DFT-PBEsol predicts that Lu2NiZn [Fm-3m] (remark: doubtful: two programs disagree under PBEsol) has an electron-phonon coupling constant λ of 0.326.
rVV10 predicts that sulfur dioxide [Aea2] (pressure: 1 GPa) has a lowest optical phonon at the zone centre (negative if imaginary) of 80.82 cm⁻¹.
DFT-HSE06 gives silver aluminum sulfide [R-3m] (uniaxially strained by -3.6% along [1-100], zero transverse strain) a mean distance to the nearest neighbour of 2.355 Å, a shortest distance from S to its first shell of neighbours of 2.353 Å and a longest distance from S to its first shell of neighbours of 2.393 Å.
DFT-PBEsol predicts that CsRbNa2Ti2O6 [Amm2] (uniaxial strain ε = +2.4% along [100]) (remark: without LO-TO splitting) has a top optical phonon of 803 cm⁻¹.
DFT-r2SCAN gives Pb2LaNbO6 [I4/m] (with the lattice vectors of Ba2LaNbO6) a theoretical band gap of 2.01 eV.
SevenNet-l3i5 (machine-learned potential) predicts that KClF6 [R-3] (uniaxial strain ε = +0.75% along [11-20]) has a volume of 15.0 Å³ per atom.
SCAN+rVV10 gives AgAuAl2O4 [P-3m1] (superlattice period 2 + 2) an energy of formation of -2.24 eV per atom.
DFT-PBEsol gives RhPdZnGa [P4mm] an elastic constant C13 of 165.0 GPa, an elastic constant C33 of 228.2 GPa, an elastic constant C44 of 88.06 GPa, a Drude plasma energy (mean over directions) of 5.360 eV, a Drude plasma energy (in the basal plane) of 5.681 eV and a resistivity times mean free path, ρλ (mean over directions) of 13.29 10⁻¹⁶ Ω m².
DFT-HSE06 gives anticotunnite lithium oxide (+2.4% biaxial strain parallel to (001)) a theoretical band gap of 7.24 eV. Experiment gives unstrained Li2O (Fm-3m) a band gap of 8.0 eV.
PBEsol+DMFT gives Co4Ga3Ge [P4/mmm] (uniaxially strained by +1% along [110], zero transverse strain) a largest lasting moment of a d shell in the paramagnet of 0.321 μB, a largest instantaneous moment of a d shell of 1.386 μB and a mass enhancement of the quasiparticles of 1.589.
rev-vdW-DF2 gives ZrVS3Se [P3m1] a volume of 20.5 Å³ per atom.
RPA@PBEsol predicts that Fe3Zn [Pm-3m] (remark: doubtful: it includes the strain energy of another functional's geometry) has an energy of formation of -0.02 eV per atom.